Computed values

When the (110) Ag<sub>4</sub>Al surface [#87] (slab thickness = 9.0 Å) is calculated with LDA, the E<sub>vac</sub> − E<sub>F</sub> is 4.22 eV.
We ran TASK on the (110) K<sub>2</sub>LaO<sub>6</sub>At surface [#225] (slab thickness = 6.1 Å) and found that its E<sub>vac</sub> − E<sub>CBM</sub> is 3.70 eV.
When the (100) RbLiWO<sub>4</sub> surface [#82] (slab thickness = 11.5 Å) is calculated with GGA-PBEsol, the calculated band gap is 4.61 eV.
We ran OFR2 on Zn2CdHgTe2Se2 [C2] and found that its calculated band gap is 0.55 eV.
When undoped Zn2NBr (Pna21) is measured, the band gap is 3.28 eV. We ran HSE on an O atom occupying a N lattice site (ON) in Zn<sub>2</sub>NBr [#33] (1 in every 8 substituted) and found that its calculated largest gap near E<sub>F</sub> is 2.874 eV and its calculated E<sub>LUMO</sub> − E<sub>HOMO</sub> is 0.000 eV.
When Bi<sub>4</sub>Se<sub>3</sub>O<sub>4</sub> [#38] is calculated with SevenNet-l3i5 (machine-learned potential), the enthalpy of formation is -0.86 eV per atom.
When neutral interstitial O (O<sub>i</sub>) in SnSi<sub>2</sub>Ge<sub>3</sub> [#6] (24-atom supercell, referenced to the pure elements) is calculated with r²SCAN (remark: doubtful: it includes the strain energy of another functional's geometry), the energy of formation is -2.48 eV.
When the (110) ordered Hf<sub>0.5</sub>Ti<sub>1.5</sub>Ga surface [#26] (slab thickness = 9.5 Å) is calculated with MS-B86bl (remark: doubtful: it includes the strain energy of another functional's geometry), the surface energy γ is 2.00 J m⁻².
When the (001) Ti<sub>2</sub>Rh surface [#139] (slab thickness = 14.5 Å) is calculated with HSEsol, the N(E) within ~0.2 eV of E<sub>F</sub> is 0.808 states/eV per atom.
When the (11-20) face of InBi (indium bismuthide) [#187] (slab thickness = 5.1 Å) is calculated with GGA-PBEsol, the E<sub>vac</sub> − E<sub>F</sub> is 3.69 eV.
We ran r²SCAN on Ni<sub>5</sub>Ga<sub>6</sub> [#12] and found that its unit cell dimension a is 7.070 Å, its cell length b is 11.91 Å and its lattice parameter c is 3.999 Å.
We ran HSE on the (010) BaCo<sub>2</sub>Ga<sub>5</sub> surface [#71] (slab thickness = 10.3 Å) and found that its calculated band gap is 0.00 eV.